Computed values

In the lab, Al0.5Ga1.5O3 (alloy, monoclinic beta, C2/m) shows a band gap of 5.15 eV (film, XPS energy loss onset). When AlGa3O6 (Cm) is calculated with PBE, the theoretical band gap is 2.83 eV.
We ran PET-OMAD-S (machine-learned potential) on MoPAs (Cmc2₁) (+2.4% [100] uniaxial strain) and found that its volume is 15.6 Å³ per atom.
When NaBi₂ (Fd3̄m) is calculated with LDA (remark: doubtful: the k-mesh, or the interpolation on it, may be too coarse), the density of states within about 0.2 eV of the Fermi level is 0.616 states/eV per atom.
When InGa4As2Sb3 (I-4m2) is calculated with r2SCAN, the theoretical smallest direct gap is 0.150 eV.
Experimentally, MoSSe (P3m1) has a highest zone-centre phonon of 442 cm⁻¹ (film, 1 layer, 10 K, Raman). When 3R-MoSSe (R3m) (-3% biaxial strain in the (0001) plane) is calculated with optB88-vdW (remark: without LO-TO splitting), the highest zone-center phonon frequency is 432 cm⁻¹.
We ran SevenNet-l3i5 (machine-learned potential) on GaAl3P2Sb2 (P-4m2) and found that its bulk modulus is 59 GPa.
When KGaOSe (Pmm2) is calculated with MACE-MPA-0 (machine-learned potential), the lowest optical phonon at the zone centre (negative if imaginary) is 53.15 cm⁻¹.
We ran PET-OMAD-S (machine-learned potential) on W₃Mo₅ (C2) and found that its formation energy is 0.00 eV per atom.